When Zr7RhInAl (P4/mmm) (temperature: 300) is calculated with self-consistent phonons (a learned potential corrected by r2SCAN, on DFT's structure as the potential relaxed it when warm), the lowest static frequency in the superlattice at 300 K by SCPH in a potential corrected to r2SCAN is 20 cm⁻¹, the static frequency of the softest mode that doubles the cell at 300 K by SCPH in a potential corrected to r2SCAN is 20 cm⁻¹, the static frequency of the lowest optical mode at Γ at 300 K by SCPH in a potential corrected to r2SCAN is 44 cm⁻¹, the anharmonicity σ, with zero-point motion, at 300 K by SCPH in a potential corrected to r2SCAN is 0.17, the volume at 300 K by SCPH in a potential corrected to r2SCAN is 21.02 Å³ per atom and the vibrational free energy at 300 K by SCPH in a potential corrected to r2SCAN is -31.1 meV per atom. When KAlP2 (P212121) is calculated with DFT-HSE06, the energy of formation is -0.61 eV per atom. When the B3 La2 O9 Y1(31-1) surface (C2/c, No. 15) is calculated with DFT-r2SCAN, the ionization potential is 6.01 eV. We ran DFT-HSE06 on Ga4 Ge1 Si1 Te4 (P3m1, No. 156) and found that its calculated band gap is 0.95 eV. When Ag1 La3 Sb2 Te2 (Cc, No. 9) is calculated with DFT-HSE06, the calculated least direct gap is 0.58 eV and the calculated band gap with spin-orbit coupling is 0.39 eV. When the Al2 Fe2 Mn1(100) surface (Cmmm, No. 65) is calculated with DFT-r2SCAN, the work function is 4.64 eV. We ran DD-r2SCANH on P4 S3 (Pnma, No. 62) and found that its excess of the least direct gap over the band gap by DD-r2SCANH is 0.05 eV. When Na2 O3 Zn2 (P4_32_12, No. 96) is calculated with DFT-r2SCAN, the shear modulus is 33 GPa and the Young's modulus is 87 GPa. When Cu(NO3)2 (I41/a) is calculated with r2SCAN+U+rVV10, the bulk modulus is 24 GPa. We ran the study of a defect (r2SCAN, against HSE06's band edges, with one trapped carrier's self-interaction removed) on Na on the Zn site in As1 Cs8 Li1 S16 Zn10 (P1, No. 1) and found that its dopant's formation energy in mid-gap is -0.11 eV. We ran DFT-r2SCAN on the Co1 Fe2 Nb2 Si1(201) surface (Cmcm, No. 63) and found that its surface energy is 2.67 J/m². We ran r2SCAN+rVV10 on the Br12 Mn1 Tb7(11-20) surface (R-3, No. 148) and found that its adsorption energy of CO by the try's functional is -0.56 eV and its length of the adsorbed CO's bond is 1.130 Å. When the Au2 Hg9 Pd6 Pt1(010) surface (Cmmm, No. 65) is calculated with DFT-r2SCAN, the work function is 4.56 eV. We ran r2SCAN+rVV10 on the Ag2 Cu1 P1 Se4(211) surface (I-4, No. 82) (remark: may be polar) and found that its surface energy is 0.48 J/m². Experiment gives O1 Sr1 (Fm-3m) a density of 5.04 g/cm³ and a cohesive energy of 5.18 eV per atom (with the zero-point motion left in, extrapolated to 0 K, from enthalpies of formation and atomisation). We ran DFT-r2SCAN on O1 Sr1 (P-3m1, No. 164) and found that its density is 5.02 g/cm³, its energy above competing phases is 22 meV/atom and its cohesive energy is 5.27 eV/atom. When Se3 Te1 Th2 (Pmn2_1, No. 31) is calculated with r2SCAN+rVV10, the shear modulus is 35 GPa and the Young's modulus is 92 GPa.